First-principles data

Within mTASK, Al2In2N3As (space group P-4m2) is found to have a density of states within about 0.2 eV of the Fermi level of 0.225 states/eV per atom.
Pd6ZrSc (space group P4/mmm) was studied in hybrid DFT (HSE06), where its density of states within about 0.2 eV of the Fermi level equals 0.146 states/eV per atom.
Within hybrid DFT (HSE06), Ta2NbWO6 (space group R3) is found to have a density of states within about 0.2 eV of the Fermi level of 0.445 states/eV per atom.
W5Ti3 (space group Pm) was studied in DFT (LDA), where its density of states within about 0.2 eV of the Fermi level equals 1.014 states/eV per atom.
Within DFT (r2SCAN), full-Heusler SnRu2Mn (remark: not the ground state) is found to have a density of states within about 0.2 eV of the Fermi level of 0.788 states/eV per atom, a mean Fermi velocity of 3.091 10⁵ m/s, a spin polarisation near the Fermi level of 83.83 % and a largest spin moment on one atom of 3.607 μB. As measured, SnRu2Mn (Fm-3m) has an ordered moment of 3.4 μB (for Mn, 15 K, neutron powder diffraction).
Within hybrid DFT (HSE06), TiLaC (space group Pmmn) (on the lattice of LaScC) is found to have a density of states within about 0.2 eV of the Fermi level of 0.837 states/eV per atom.
Within HISS, Mg2La2Ag2Si3Ge (space group C2) is found to have a density of states within about 0.2 eV of the Fermi level of 0.318 states/eV per atom.
VFe2 (space group I4/mmm) was studied in TM (remark: doubtful), where its density of states within about 0.2 eV of the Fermi level equals 0.563 states/eV per atom, its mean Fermi velocity equals 3.888 10⁵ m/s, its spin polarisation near the Fermi level equals 5.35 % and its largest spin moment on one atom equals 2.102 μB.
Mo4Ti3 (space group R-3m) was studied in SCAN, where its density of states within about 0.2 eV of the Fermi level equals 1.151 states/eV per atom.
Within PBEsol+SOC, LiRh3Ca2 (space group R-3m) is found to have a density of states within about 0.2 eV of the Fermi level of 0.883 states/eV per atom, a largest spin moment on one atom of 0.221 μB and a largest orbital moment on one atom, in size of 0.011 μB.
NbNiCuIn (space group F-43m) was studied in DFT (LDA), where its density of states within about 0.2 eV of the Fermi level equals 0.551 states/eV per atom and its mean Fermi velocity equals 3.733 10⁵ m/s.
Within hybrid DFT (HSE06), ZnNi2Si2 (space group I4/mmm) is found to have a density of states within about 0.2 eV of the Fermi level of 0.336 states/eV per atom.
Within TPSS, Al3NiCuIrZr3 (space group P-6) is found to have a density of states within about 0.2 eV of the Fermi level of 0.347 states/eV per atom.
Within WC, FeVSb (space group P63/mmc) (+1.5% uniaxial strain along [1-100]) is found to have a density of states within about 0.2 eV of the Fermi level of 1.420 states/eV per atom.
Within mBEEF, Al2GaZnLa (space group Imm2) is found to have a density of states within about 0.2 eV of the Fermi level of 0.268 states/eV per atom.
PdPtTa2 (space group Cmmm) (+1.5% biaxial strain in the (001) plane, other dimensions held) was studied in LAK, where its density of states within about 0.2 eV of the Fermi level equals 0.621 states/eV per atom, its mean Fermi velocity equals 5.413 10⁵ m/s and its mean in-plane stress, positive in tension equals 7.368 GPa.